We ran r2SCAN meta-GGA on PbBiFeTiO6 (Imm2) (+1% biaxial strain in the (001) plane) and found that its lattice constant a is 5.440 Å, its lattice constant b is 5.451 Å, its lattice constant c is 8.995 Å, its density is 7.668 g/cm³, its mean distance to the nearest neighbour is 1.986 Å and its shortest distance from Bi to its first shell of neighbours is 2.278 Å.
When ordered Hg$_{0.5}$Zn$_{0.5}$Se (P3m1) is calculated with DFT (PBE) (remark: doubtful), the shear modulus (Hill average) is 17.23 GPa, the Young's modulus (Hill average) is 46.09 GPa, the elastic constant C11 is 67.54 GPa, the elastic constant C12 is 37.70 GPa, the elastic constant C13 is 31.34 GPa and the elastic constant C33 is 91.20 GPa.
We ran r2SCAN meta-GGA on K$_6$NiO$_4$ (P6$_3$mc) and found that its net magnetic moment is 0.18 μB/atom.
We ran DFT (PBEsol) on PbSnSTe (R3m) (-1.5% biaxial strain in (0001), no Poisson relaxation) and found that its mean distance to the nearest neighbour is 2.945 Å, its shortest distance from Sn to its first shell of neighbours is 2.867 Å and its longest distance from Sn to its first shell of neighbours is 3.094 Å.
We ran DFT (PBE) on Pt$_2$Pb$_7$Sn (Cm) (+1% isotropic strain within the (001) plane) (remark: doubtful: the k-mesh, or the interpolation on it, may be too coarse) and found that its density of states within about 0.2 eV of the Fermi level is 0.538 states/eV per atom.
We ran DFT (PBEsol) on palladium (Pd) (Fm$\bar{3}$m) (ε_[111] = +0.5%, uniaxial) and found that its volume is 14.6 Å³/atom. When unstrained Pd (Fm-3m) is measured, the volume is 14.75 Å³/atom (diffraction).
We ran PBEsol+D3 on wurtzite zinc telluride and found that its bulk modulus is 55 GPa. In experiments on ZnTe (zincblende, F-43m), the bulk modulus is 51 GPa.
We ran LAK on Y$_3$Sc$_3$FeSb$_2$ (Amm2) (remark: doubtful: it includes the strain energy of another functional's geometry) and found that its formation energy is -0.44 eV/atom.